- ordered In0.25Ga0.75Te0.375Se0.625 (space group No. 156), pressure: 2 GPa: r2SCAN+D3(BJ) calculated band gap 0.79 eV
- NaFe2O3 (space group P-3m1): GGA-PBE (remark: not the ground state) largest spin moment on one atom 3.640 μB
- Si1 Te2 Ti1 (space group No. 25): rev-vdW-DF2 (remark: doubtful) mean Fermi velocity 2.174 10⁵ m/s
- GaGe2InTe5 (space group P3m1): LAK density of states within about 0.2 eV of the Fermi level 0.290 states/eV per atom
- MgTi2O4 spinel (space group No. 227), pressure: 5 GPa: r²SCAN density of states within about 0.4 eV of the Fermi level 0.559 states/eV per atom
- F5 Mn1 Pt1 Rb1 (space group No. 74): r²SCAN magnetic moment 0.00 μB/atom
- MgY2C2 (space group P-6m2): rev-vdW-DF2 (remark: doubtful) density of states within about 0.2 eV of the Fermi level 0.122 states/eV per atom
- Dy1 Y1 (space group No. 187), +2.4% strain along the [0001] axis, no transverse cell relaxation: LDA mean distance to the nearest neighbour 3.459 Å, shortest distance from Dy to its first shell of neighbours 3.459 Å, longest distance from Dy to its first shell of neighbours 3.479 Å
- Co1 Ge2 Mn2 Rh1 (space group No. 187): PET-OMat-S (machine-learned potential) volume 13.3 Å³/atom
- zinc monoselenide (ZnSe) (space group No. 186), lattice fixed to that of ZnS: GGA-PBE elastic constant C33 168.4 GPa, elastic constant C44 18.64 GPa, Poisson's ratio (Hill average) 0.404, longitudinal speed of sound in a polycrystal 4.829 km/s, transverse speed of sound in a polycrystal 1.943 km/s, elastic Debye temperature 240.4 K [lab value: unstrained ZnSe (F-43m): longitudinal speed of sound 4.58 km/s, transverse speed of sound 2.46 km/s, Debye temperature 271.7 K (calorimetric, extrapolated to 0 K); unstrained ZnSe (zinc blende, F-43m): Poisson's ratio 0.28]
- disodium molybdate (Na2MoO4) (space group No. 227), +1% strain along the [001] axis, no transverse cell relaxation: r²SCAN hole mass (harmonic mean over directions) 8.147 m_e, energy relative to the unstrained cell 0.449 meV/atom, uniaxial stress, positive in tension 1.054 GPa
- O5 Ti1 W1 (space group No. 38): GGA-PBE lattice constant a 3.780 Å, lattice constant b 3.814 Å, lattice constant c 12.84 Å, density 5.591 g/cm³, mean distance to the nearest neighbour 1.890 Å
- vanadium(III) nitride (VN) (space group No. 194), biaxially strained by -3% in the (0001) plane: PET-OMat-S (machine-learned potential) volume 8.3 Å³/atom [lab value: unstrained VN (Fm-3m): volume 8.77 Å³/atom (diffraction)]
- ordered InTe0.25Se0.25S0.5 (space group No. 156), biaxially strained by -1.5% in the (0001) plane: PBE+D3(BJ) lattice constant a 3.976 Å, lattice constant c 16.73 Å, density 5.293 g/cm³, mean distance to the nearest neighbour 2.638 Å, shortest distance from S to its first shell of neighbours 2.561 Å, longest distance from S to its first shell of neighbours 2.563 Å
- ordered VW0.5Mo0.5S4 (space group No. 25), biaxially strained by -0.75% in the (010) plane: PBE+D3(BJ) lattice constant a 3.122 Å, lattice constant b 11.80 Å, lattice constant c 5.419 Å, density 5.306 g/cm³, mean distance to the nearest neighbour 2.351 Å, shortest distance from Mo to its first shell of neighbours 2.381 Å
- Co2 Ni1 Pt1 Si8 (space group No. 12): GGA-PBEsol volume 13.4 Å³/atom
- AuAgGa2 (space group Fm-3m): GGA-PBE volume 18.1 Å³/atom
- Ba2 La1 O6 Ta1 (space group No. 12), biaxially strained by +1% in the (001) plane: PW91 energy relative to the unstrained cell 1.602 meV/atom, mean in-plane stress, positive in tension 1.584 GPa
- As3 Ga1 In2 (space group No. 8): GGA-PBE mean distance from the As site to its 4 nearest neighbours 2.618 Å
- B5 Ga1 N5 P1 (space group No. 156): PET-OMat-S (machine-learned potential) shear modulus (Hill average) 190.2 GPa, Young's modulus (Hill average) 457.2 GPa, elastic constant C11 461.0 GPa, elastic constant C12 119.4 GPa, elastic constant C13 112.2 GPa, elastic constant C33 731.2 GPa
- tritin tetranitride (Sn3N4) (space group No. 227), pressure: 20 GPa: GGA-PBEsol volume 12.0 Å³/atom
- Ta2Nb3N5 (space group P-6m2), -2.25% biaxial strain in the (0001) plane, other dimensions held: PET-OMat-S (machine-learned potential) (remark: without LO-TO splitting) highest zone-center phonon 679 cm-1
- N4 Nb3 Zr1 (space group No. 12), lattice fixed to that of Hf3ZrN4: r²SCAN density of states within about 0.2 eV of the Fermi level 0.336 states/eV per atom
- rutile (titanium(IV) oxide): GW (G0W0 from PBE) calculated smallest direct gap 3.268 eV [lab value: smallest direct gap 3.2 eV (rutile)]